Computed values

With isotropic Eliashberg theory in r²SCAN, we obtain for NiIrSi (F-43m) a superconducting critical temperature T$_{c}$ from the isotropic Eliashberg equations of 0.0 K.
Calculations on double perovskite Ba2NiMoO6 (Fm-3m) with DFT-HSE06 yield a theoretical minimum direct band gap of 3.71 eV.
Calculations on Cs2TeO3 (P321) with DFT-r2SCAN yield a bulk modulus of 21 GPa.
Calculations on an Al8Fe4Sm(1 1 1) slab (I4/mmm) with DFT-r2SCAN yield a γ$_{surf}$ of 1.75 J m⁻².
With DFT-HSE06, we obtain for CuAlTeS (Cc) a net magnetic moment μ of 0.00 μB per atom.
With AMSET (on r²SCAN's bands), we obtain for cubic BaSnO3 (Pm-3m) an electron drift mobility in the photodiode of 195.0 cm² V⁻¹ s⁻¹ and a hole mobility in the photodiode of 6.1 cm² V⁻¹ s⁻¹.
With Boltzmann transport at a constant relaxation time (r²SCAN's bands fitted to HSE06's, with spin-orbit coupling), we obtain for RbCu$_{3}$Se$_{2}$ (P-3m1) (temperature: 600, bands: hse06, doping: 19) a S (n$_{e}$ = 10¹⁹ cm⁻³, T = 600 K, constant τ) of -367 uV/K, an electron conductivity effective mass at 600 K and a carrier concentration of 10¹⁹ cm⁻³ of 0.57 m₀, a complexity factor at 600 K under 10¹⁹ cm⁻³ electron doping of 1.9, an n-type PF_max (600 K, τ = 10 fs) of 42.5 μW/(cm K²), a maximum n-type power factor along the best axis at 600 K (τ = 10 fs) of 51.6 μW/(cm K²) and a peak σS² along the most favorable axis relative to σS² along the least favorable axis at equal n-type doping (600 K) of 2.1.
Calculations on palladium thiophosphate (P-3m1) with DD-r²SCANH with spin-orbit coupling yield a theoretical electronic band gap of 2.73 eV. In experiments on it, the band gap is 2.12 eV.
Calculations on Cu$_{2}$ZnSiTe$_{2}$Se$_{2}$ (C2) with DFT-HSE06 yield a theoretical electronic band gap of 1.36 eV.
With G₀W₀@r²SCAN, we obtain for skutterudite Sn$_{3}$Ir$_{2}$S$_{3}$ an onset of fast impact ionization (II) by conduction electrons in one-shot GW of 4.01 eV, a theoretical G0W0 quasiparticle gap used in the ionisation rate calculation of 1.30 eV, a hole energy at the onset of rapid impact ionization from G₀W₀ of 4.3 eV and a G0W0 quasiparticle lifetime of electrons 15 eV above the conduction band minimum of 0.57 fs.
Calculations on gallium phosphide with DFT-r2SCAN yield a mass density of 4.13 g/cm³ and an E$_{compound}$ − E$_{competing}$ phases of -465 meV atom⁻¹. Experiment gives it a density of 4.13 g/cm³ (zincblende, 300 K).
With rev-vdW-DF2, we obtain for hexafluoroethane (C2/m) a lattice energy (E$_{latt}$) of 28.5 kJ mol⁻¹.